{"compound": "WSiC2", "space_group": "P63mc", "method": "DFT (PBEsol)", "lattice constant a [Å]": 3.083, "lattice constant c [Å]": 11.21, "density [g/cm³]": 8.486, "mean distance to the nearest neighbour [Å]": 1.932, "shortest distance between two atoms [Å]": 1.872}
{"compound": "ordered Mg0.25Zn0.75O", "space_group": "#25", "system": "nitrogen at the oxygen position (NO) (next to 2 Mg and 2 Zn), N doping level: 25%", "method": "DFT (PBEsol)", "lattice constant a [Å]": 3.162, "lattice constant b [Å]": 6.420, "lattice constant c [Å]": 4.716, "mean distance from the doped site to its 4 nearest neighbours [Å]": 1.993, "change in volume per atom [%]": 1.034}
{"compound": "BiSbFe2O6", "space_group": "R3", "system": "Sn substituting for Fe (6-fold site), 1 in 8", "method": "DFT (PBE)", "lattice constant a [Å]": 5.669, "lattice constant c [Å]": 14.27, "mean distance from the doped site to its 6 nearest neighbours [Å]": 2.103, "change in volume per atom [%]": 3.181}
{"compound": "HfZrS4", "space_group": "P-3m1", "method": "PBE+D3(BJ)", "lattice constant a [Å]": 3.622, "lattice constant c [Å]": 11.45}
{"compound": "AgCa", "system": "(001) thin film, ~14 Å thick", "method": "DFT (PBEsol)", "lattice constant a [Å]": 4.044, "lattice constant b [Å]": 11.13, "mean distance to the nearest neighbour [Å]": 2.947, "height between the outermost atoms [Å]": 11.41}
{"compound": "ordered Ge0.2Si0.8", "space_group": "#166", "method": "DFT (PBEsol)", "lattice constant a [Å]": 3.874, "lattice constant c [Å]": 47.38}
{"compound": "AlGa2N3", "space_group": "#44", "method": "DFT (PBEsol)", "lattice constant a [Å]": 3.154, "lattice constant b [Å]": 9.460, "lattice constant c [Å]": 4.454, "density [g/cm³]": 5.210, "mean distance to the nearest neighbour [Å]": 1.909, "shortest distance between two atoms [Å]": 1.889}
{"compound": "ordered Ge0.75Si0.25", "space_group": "#156", "method": "DFT (PBE)", "lattice constant a [Å]": 4.005, "lattice constant c [Å]": 6.609, "density [g/cm³]": 4.449, "mean distance to the nearest neighbour [Å]": 2.450, "shortest distance between two atoms other than H [Å]": 2.444}
{"compound": "Al2PtRu", "space_group": "#225", "system": "gallium at the aluminum position (GaAl), Ga doping level: 25%", "method": "DFT (r2SCAN)", "lattice constant a [Å]": 6.023, "mean distance from the doped site to its 8 nearest neighbours [Å]": 2.612, "change in volume per atom [%]": 0.819}
{"compound": "B2NP", "space_group": "#160", "system": "germanium at the phosphorus position (GeP), 1/7 substitution", "method": "DFT (r2SCAN)", "lattice constant a [Å]": 2.900, "lattice constant c [Å]": 14.61, "mean distance from the doped site to its 4 nearest neighbours [Å]": 1.958, "change in volume per atom [%]": 0.777}
{"compound": "ordered Si2.5Ge0.5N4", "space_group": "#6", "method": "DFT (PBE)", "lattice constant a [Å]": 7.742, "lattice constant b [Å]": 2.965, "lattice constant c [Å]": 7.770}
{"compound": "WGeSi", "space_group": "I4mm", "system": "Ta substituting for W, 20% Ta", "method": "DFT (PBEsol)", "lattice constant a [Å]": 3.264, "lattice constant c [Å]": 8.051, "mean distance from the doped site to its 10 nearest neighbours [Å]": 2.678, "change in volume per atom [%]": 1.350}
{"compound": "RuMgN2", "space_group": "#160", "method": "DFT (r2SCAN)", "lattice constant a [Å]": 3.248, "lattice constant c [Å]": 16.07}
{"compound": "WNbS2Se2", "space_group": "P3m1", "system": "N substituting for Se (next to 3 Nb), 1 in 8", "method": "PBE+D3(BJ)", "lattice constant a [Å]": 3.262, "lattice constant c [Å]": 12.40, "mean distance from the doped site to its 3 nearest neighbours [Å]": 2.014, "change in volume per atom [%]": -1.103}
{"compound": "demicheleite-(I) (BiSI)", "space_group": "Pnma", "method": "DFT (r2SCAN)", "lattice constant a [Å]": 8.777, "lattice constant b [Å]": 4.197, "lattice constant c [Å]": 10.67, "experimental value": "a = 8.46, b = 4.14, c = 10.15 Å (diffraction, on the paper's own axes)"}
{"compound": "ordered ScTa0.5Nb0.5O4", "space_group": "#3", "method": "DFT (PBE)", "lattice constant a [Å]": 4.837, "lattice constant b [Å]": 5.750, "lattice constant c [Å]": 5.137}
{"compound": "MgNa2C2O6", "space_group": "#148", "system": "lithium at the sodium position (LiNa), 1/8 substitution", "method": "DFT (r2SCAN)", "lattice constant a [Å]": 4.897, "lattice constant c [Å]": 16.28, "mean distance from the doped site to its 6 nearest neighbours [Å]": 2.381, "change in volume per atom [%]": -0.398}
{"compound": "rock-salt cesium hydride", "system": "rubidium at the cesium position (RbCs), 1/27 substitution", "method": "DFT (PBEsol)", "lattice constant a [Å]": 6.247, "mean distance from the doped site to its 6 nearest neighbours [Å]": 3.038, "change in volume per atom [%]": -0.614}
{"compound": "MoW2TaSe8", "space_group": "#25", "system": "bismuth at the selenium position (BiSe) (next to 1 Mo and 2 W), 1/16 substitution", "method": "PBE+D3(BJ)", "lattice constant a [Å]": 3.311, "lattice constant b [Å]": 12.86, "lattice constant c [Å]": 5.759, "mean distance from the doped site to its 3 nearest neighbours [Å]": 2.899, "change in volume per atom [%]": 1.518}
{"compound": "Y2Sc3N5", "space_group": "Immm", "method": "DFT (PBEsol)", "lattice constant a [Å]": 3.271, "lattice constant b [Å]": 4.648, "lattice constant c [Å]": 16.39, "density [g/cm³]": 5.102, "mean distance to the nearest neighbour [Å]": 2.277, "shortest distance between two atoms [Å]": 2.219}
{"compound": "GaInNAs", "space_group": "#156", "method": "DFT (PBE)", "lattice constant a [Å]": 3.710, "lattice constant c [Å]": 6.617, "density [g/cm³]": 5.756, "mean distance to the nearest neighbour [Å]": 2.278, "shortest distance between two atoms [Å]": 2.189}
{"compound": "AlN", "space_group": "Fm-3m", "system": "Mg substituting for Al, 1 in 27", "method": "DFT (PBEsol)", "lattice constant a [Å]": 4.054, "mean distance from the doped site to its 6 nearest neighbours [Å]": 2.097, "change in volume per atom [%]": 0.687}
{"compound": "LaGaO3 (lanthanum gallate)", "space_group": "#140", "method": "DFT (PBEsol)", "lattice constant a [Å]": 5.451, "lattice constant c [Å]": 7.838, "density [g/cm³]": 7.319, "mean distance to the nearest neighbour [Å]": 2.067, "mean distance from La to its 8 nearest neighbours [Å]": 2.598, "experimental value": "LaGaO3 (perovskite, Pnma): density 7.208 g/cm³ (from unit-cell volume)"}
{"compound": "WSeS", "space_group": "P-6m2", "system": "Sb substituting for S (site 1 of 2), 1 in 12", "method": "PBE+D3(BJ)", "lattice constant a [Å]": 3.223, "lattice constant c [Å]": 25.12, "mean distance from the doped site to its 3 nearest neighbours [Å]": 2.743, "change in volume per atom [%]": 1.365}
{"compound": "SnHfSe4", "space_group": "#8", "method": "PBE+D3(BJ)", "lattice constant a [Å]": 6.535, "lattice constant b [Å]": 3.777, "lattice constant c [Å]": 12.29, "density [g/cm³]": 6.711, "mean distance to the nearest neighbour [Å]": 2.695, "mean distance from Se to its 3 nearest neighbours [Å]": 2.696}
{"compound": "rock-salt hafnium carbide", "method": "DFT (PBEsol)", "lattice constant a [Å]": 4.605, "density [g/cm³]": 12.96, "mean distance to the nearest neighbour [Å]": 2.302, "shortest distance between two atoms [Å]": 2.302, "experimental value": "a = 4.64 Å (powder, X-ray diffraction), density 12.7 g/cm³ (face-centred cubic, theoretical density)"}
{"compound": "Ti3GeO8", "space_group": "#8", "method": "DFT (r2SCAN)", "lattice constant a [Å]": 10.31, "lattice constant b [Å]": 3.755, "lattice constant c [Å]": 7.489}
{"compound": "InBr (indium(I) bromide)", "space_group": "#63", "system": "tellurium at the bromine position (TeBr), 1/12 substitution", "method": "DFT (PBE)", "lattice constant a [Å]": 4.712, "lattice constant b [Å]": 12.54, "lattice constant c [Å]": 4.463, "mean distance from the doped site to its 5 nearest neighbours [Å]": 3.160, "change in volume per atom [%]": -3.714}
{"compound": "ordered GeSb2Se1.5Te2.5", "space_group": "#6", "system": "bismuth at the antimony position (BiSb) (site 4 of 4), 1/8 substitution", "method": "rev-vdW-DF2", "lattice constant a [Å]": 7.248, "lattice constant b [Å]": 4.203, "lattice constant c [Å]": 13.73, "mean distance from the doped site to its 6 nearest neighbours [Å]": 3.049, "change in volume per atom [%]": 0.484}
{"compound": "NbMoS2Se2", "space_group": "P-6m2", "system": "Cl substituting for S, 1 in 8", "method": "r2SCAN+D3(BJ)", "lattice constant a [Å]": 3.311, "lattice constant c [Å]": 12.59, "mean distance from the doped site to its 3 nearest neighbours [Å]": 2.574, "change in volume per atom [%]": 0.266}
{"compound": "ordered Ta0.5Nb0.5N", "system": "(10-10) thin film, ~10 Å thick", "method": "DFT (PBEsol)", "lattice constant a [Å]": 2.899, "lattice constant b [Å]": 5.831, "mean distance to the nearest neighbour [Å]": 2.160, "height between the outermost atoms [Å]": 8.771}
{"compound": "MnB2", "space_group": "P6/mmm", "method": "DFT (PBEsol)", "lattice constant a [Å]": 2.989, "lattice constant c [Å]": 2.893, "experimental value": "a = 3.009, c = 3.039 Å"}